First-principles data

We ran DFT (PBEsol) on the Mg₄Ag₅Bi(110) surface (space group P4/mmm) (9.5 Å film) and found that its density of states within about 0.2 eV of the Fermi level is 0.337 states/eV per atom. When the Sn₂Si₃C₂Ge₃(100) surface (space group I4̄m2) (5.6 Å film) is calculated with DFT (r2SCAN), the calculated band gap is 0.00 eV. When rock-salt NpN is calculated with DFT (r2SCAN), the density of states within about 0.4 eV of the Fermi level is 1.326 states/eV per atom, the spin polarisation near the Fermi level is 62.65 % and the largest spin moment on one atom is 3.289 μB. When it is measured, the ordered moment is 1.4 μB (polycrystal, for Np). We ran HISS on a sheet of PdSeO3 (space group C2/m) (2 layers) and found that its electron affinity is 3.68 eV.